Simulation summary

Crystal & Space group & System & Functional & Calculated electronic band gap [eV] & observed \\
\hline
NiS2 & Pnnm & - & r2SCAN+rVV10 & 0.00 & NiS2 (vaesite, Pa-3): band gap 0.3 eV (300 K, approximate value) \\
hexagonal Nb$_4$B$_2$SnAs (11$\bar{2}$0) & P$\bar{6}$m2 & 5.0 Å thick layer & SOGGA & 0.00 & - \\
Be2CdSe3 & Cc & - & TPSSh & 3.18 & - \\
tetragonal SrPdAuSi$_2$ (100) & I$\bar{4}$m2 & 8.7 Å thick layer & HSE06 hybrid DFT & 0.00 & - \\
monoclinic barium indium oxide & C2/m & - & HISS & 3.98 & Ba2In2O5 (Ima2): optical gap 2.94 eV (at an unstated temperature, by diffuse reflectance spectroscopy, on a polycrystal) \\
tetragonal AgCuAl$_3$ (110) & I4mm & 5.9 Å thick layer & r2SCAN+D4 & 0.00 & - \\
rhombohedral ordered Cd$_{0.8}$Hg$_{0.2}$S$_{0.8}$Se$_{0.2}$ (11$\bar{2}$0) & R3m & 6.2 Å thick layer & r2SCAN meta-GGA & 1.83 & - \\
WPd4 & - & (001) film, about 8 Å thick & MGGAC & 0.00 & - \\
monoclinic Ba$_6$SeS$_4$ & C2/m & - & DFT (PBEsol) & 0.00 & - \\
monoclinic Ca$_3$Mg$_2$NbO$_6$ & C2 & - & DFT (PBEsol) & 0.00 & - \\
orthorhombic Mg$_8$Ag$_2$In (010) & Imm2 & 7.1 Å thick layer & HSE06 hybrid DFT & 0.00 & - \\
TaRh & P4/nmm & (001) surface, 17.9 Å film & HSE06 hybrid DFT & 0.00 & bulk TaRh (phase not stated): band gap 0 eV (a metal, no gap) \\
tetragonal Ti$_4$PtZn & P4/mmm & - & WC & 0.00 & - \\
tetragonal Mo$_4$Rh$_5$Zn & P4/mmm & - & DFT (PBEsol) & 0.00 & - \\
orthorhombic Ag$_5$CuAu$_2$ & Pmm2 & - & DFT-LDA & 0.00 & - \\
rhombohedral TiCuAl$_2$ (11$\bar{2}$0) & R$\bar{3}$m & 4.2 Å thick layer & HISS & 0.00 & - \\